Calculated properties

compound  space group  functional  remark  volume [Å³ per atom]  measured
PtCoFe2La2B4  C222  r2SCAN+rVV10  -  14.0  -
InSbS2  R-3m  r²SCAN  -  24.9  -
Zn4PdAg3Ba2  C222  SevenNet-0 (machine-learned potential)  doubtful: it relaxed to a cell whose proportions differ from the given one's by over 8%  23.7  -
SnMn2S6  C2/m  rVV10  -  20.0  -
AlNaSe2  C2/m  PET-MAD-S 1.6 (machine-learned potential)  -  30.8  AlNaSe2 (C2/c): volume = 24.88 Å³/atom (diffraction)
ZnCd2Te3  Cc  GGA-PBEsol  -  32.0  -
Ni3B  Cmcm  GGA-PBEsol  -  9.1  Ni3B (Pnma): volume = 9.48 Å³/atom (293 K, diffraction)
AuZn5  P21/m  MACE-MPA-0 (machine-learned potential)  doubtful  15.2  -
MnMg2Br6  P-31m  rVV10  -  26.9  -
AlZn4Au5  P4/mmm  GGA-PBEsol  -  15.4  -
ordered Mg0.4Zn0.6Se  I-4m2  PET-MAD-S 1.6 (machine-learned potential)  -  24.1  -
Ti2FeAl3  P63/mmc  EAM (force field)  doubtful: it relaxed to a cell whose proportions differ from the given one's by over 8%  15.9  -
NiPd3Si3Ge  Pm  PET-OMat-S (machine-learned potential)  -  14.7  -
Ir4FeCr4  Imm2  GGA-PBEsol  doubtful: two programs disagree under PBEsol  12.5  -
L12 CrPt3  Pm-3m  SevenNet-l3i5 (machine-learned potential)  -  15.1  volume = 14.52 Å³/atom (diffraction)
SrPb2O2Cl2  C2/m  rev-vdW-DF2  -  24.3  -
CeSiO4  I41/amd  GGA-PBEsol  -  12.6  volume = 12.49 Å³/atom (diffraction)
Sr3CoC3PN2  Pm  r2SCAN+rVV10  -  18.9  -
MgCaBa3  Cmcm  PET-MAD-S 1.6 (machine-learned potential)  -  50.2  -
InAlSe2  Pnma  rev-vdW-DF2  -  27.3  -
MnP-type PtSi  -  r²SCAN  -  15.1  volume = 14.79 Å³/atom (diffraction)
ordered Ti0.5Hf0.5Pd3  P4/mmm  r²SCAN  -  15.3  -
InCuCoNb  F-43m  r²SCAN  -  14.6  -
CrCuS2  R3m  SevenNet-l3i5 (machine-learned potential)  -  16.4  volume = 16.35 Å³/atom (300 K, diffraction)